First-principles data

- alpha-CeIr2Si2: PBEsol a 4.056 Å, unit-cell edge length c 10.03 Å, density 11.68 g/cm^3, mean nearest-neighbour distance 2.547 Å, minimum nearest-neighbour distance 2.405 Å; vs measured: a = 4.088, c = 10.17 Å (diffraction)
- InGaTe2 in P-6m2: PBE+D3(BJ) a 4.193 Å, unit-cell edge length c 16.84 Å
- Sn2Si6Ge5C3 in C2, No. 5: PBEsol (remark: doubtful: it includes the strain energy of another functional's geometry) heat of formation 0.50 eV/atom
- reidite (ZrSiO4) in I41/a, neutral Zr vacancy, 24-atom cell, from the pure elements: LAK (remark: doubtful: it includes the strain energy of another functional's geometry) E_f 18.12 eV
- (11-20)-oriented In2PAs surface in R3m, No. 160, 8.5 Å thick layer: PET-OMAD-S (machine-learned potential) γ_surf 0.59 J/m²
- PbCdSeTe in R3m, No. 160, P atom occupying a Se lattice site, substituted fraction x = 1/7: LDA (remark: doubtful: it includes the strain energy of another functional's geometry) energy of substitution 1.37 eV
- In4GaSb3As2 in Cm, No. 8: PBE (remark: doubtful: it includes the strain energy of another functional's geometry) heat of formation -0.15 eV/atom
- cadmium manganese telluride CdMnTe2 in P-3m1, No. 164, (11-20)-oriented surface, 6.4 Å thick layer: PBE mean nearest-neighbour distance 2.750 Å, slab thickness between the outermost nuclei 4.838 Å, minimum nearest-neighbour distance 2.717 Å
- α-germanium(II) telluride, neutral O at an interstitial site, supercell size: 32 atoms, chemical potential limit: Ge-rich: PBE E_f -0.51 eV
- cobalt nickel silicide CoNi2Si6 in Immm, No. 71: LDA electronic density of states near the Fermi level (within about 0.2 eV) 0.141 states/eV per atom
- Mg3ICl5 in P31m: HSE06 computed widest band gap in the vicinity of the Fermi level 5.986 eV, computed energy gap between occupied and unoccupied states 5.986 eV
- indium aluminum gallium oxide In2AlGaO6 in R3, No. 146: MACE-MPA-0+D3(BJ) (machine-learned potential) shear sound speed (polycrystalline) 3.604 km/s, elastic-constant Debye temperature T_D 541.9 K
- (11-20)-oriented TiNb3C2N2 surface in P-6m2, No. 187, 7.6 Å thick layer: WC work function φ 3.63 eV
- gold yttrium selenide AuYSe2 in P3m1, No. 156: HSE06 computed band gap 0.62 eV
- (11-20)-oriented Cd2SeTe surface in P3m1, No. 156, 6.8 Å thick layer: optB88-vdW electron affinity (EA) 4.13 eV
- K2NaCl3 in P-3m1, Ba substituting for K, 1 in 8: PBEsol energy of substitution 0.96 eV